With DFT-PBEsol, we obtain for TiGeO4 in Cmmm (external pressure of 7.5 GPa) a lattice parameter a of 6.323 Å, a b of 6.351 Å, a unit-cell parameter c of 2.876 Å, a density ρ of 5.305 g/cm³, an average nearest-neighbour interatomic distance of 1.893 Å and a minimum first-shell coordination distance d_min of O of 1.885 Å.
Calculations on BN in F-43m with rev-vdW-DF2 yield a bulk elastic modulus of 379 GPa. When it is measured, the bulk modulus is 369 GPa (cubic).
Calculations on WO2F2 in Pmc21 (-2% (100) biaxial strain) with HSE06@PBE yield a computed band-gap energy of 3.31 eV.
With DFT-PBEsol, we obtain for CdZn2S3 in Imm2 a mean atomic volume of 21.2 Å³/atom.
With EAM (force field), we obtain for Fe2Co2PtNi in Amm2 (+2% (001) biaxial strain) a mean atomic volume of 11.6 Å³/atom.
Calculations on SrBi2 in Cmcm with DFT-PBEsol yield a mean atomic volume of 32.3 Å³/atom.
Calculations on WGePbO6 in P2 with DFT-PBEsol yield an average electron effective mass of 1.39 m_e.
With DFT (r2SCAN), we obtain for TiTa3Mo4 in Cmm2 a maximum first-shell bond length around molybdenum of 3.239 Å.
With DFT-PBEsol, we obtain for NaAsF6 in R-3 a computed Eg (direct) of 5.341 eV.
Calculations on ordered Mg0.5Zn1.5PbSe3 in P31m with DFT (LDA) yield a formation energy from the elements of -0.54 eV/atom.
With WC, we obtain for B20 CoGe in P213 (external pressure of 2 GPa) a mean atomic volume of 11.9 Å³/atom.
With MACE-MPA-0 (machine-learned potential), we obtain for WMo2CrN4 in P3m1 (-1% (0001) biaxial strain) a mean atomic volume of 9.5 Å³/atom.
With Stillinger-Weber (force field), we obtain for Cd2HgTe3 in C222 (+3% (001) biaxial strain) a strain energy of 10.42 meV per atom and an average in-plane stress (tensile positive) of 1.600 GPa.
Calculations on Cu2O in Pn-3m (+2.4% (001) biaxial strain) with rigid-ion Morse (force field) yield a strain energy of -1.237 meV per atom and an average in-plane stress (tensile positive) of -0.662 GPa.
Calculations on ordered W0.5Mo0.5S2 in P-6m2 (external pressure of 1.5 GPa) with GLLB-SC yield a computed Eg (direct) of 1.844 eV. In the lab, W0.5Mo0.5S2 (alloy, P63/mmc) at ambient pressure shows a smallest direct gap of 1.85 eV (photoluminescence).
With DFT-PBE, we obtain for KTaS3 in R3c a density ρ of 4.464 g/cm³, an average nearest-neighbour interatomic distance of 2.484 Å, a lattice parameter a of 6.910 Å, a unit-cell parameter c of 17.07 Å and a mean distance between the potassium site and the 6 closest atoms of 3.311 Å.
With SevenNet-0+D3(BJ) (machine-learned potential), we obtain for In2Ga5N7 in I-4m2 (remark: without LO-TO splitting) a highest phonon wavenumber at q = 0 (without LO–TO splitting) of 634 cm⁻¹.
Calculations on LiLa2FeO6 in R-3 (+2.4% biaxial strain in the (0001) plane) with hybrid DFT (HSE06) (remark: doubtful: the step to a band edge, which was taken from another method's bands, may not hold here) yield a computed band-gap energy of 2.43 eV.
Calculations on FeCo2PtB4 in Pm with DFT-PBEsol yield a mean atomic volume of 8.3 Å³/atom.
With PET-OMAD-S (machine-learned potential), we obtain for AgBGe in P63/mmc a lowest optical-branch frequency at the BZ center (negative for an imaginary mode) of -67.53 cm⁻¹.
With r²SCAN+rVV10, we obtain for ScAlO3 in Cc a computed Eg (direct) of 4.423 eV.
Calculations on Ge5Si3 in Cm (-4.5% biaxial strain in the (001) plane) with PET-OMAD-S (machine-learned potential) yield a strain energy of 44.51 meV per atom and an average in-plane stress (tensile positive) of -7.645 GPa.
Calculations on perovskite KNiF3 (-1.5% (001) biaxial strain) with hybrid DFT (HSE06) yield a computed band-gap energy of 6.16 eV. When unstrained KNiF3 (cubic perovskite, Pm-3m) is measured, the band gap is 6.2 eV (approximate value).
Calculations on galena (PbS) in Fm-3m with DFT-PBEsol yield a mean atomic volume of 25.6 Å³/atom. When PbS (Fm-3m) is measured, the volume is 25.98 Å³/atom (200 K, diffraction).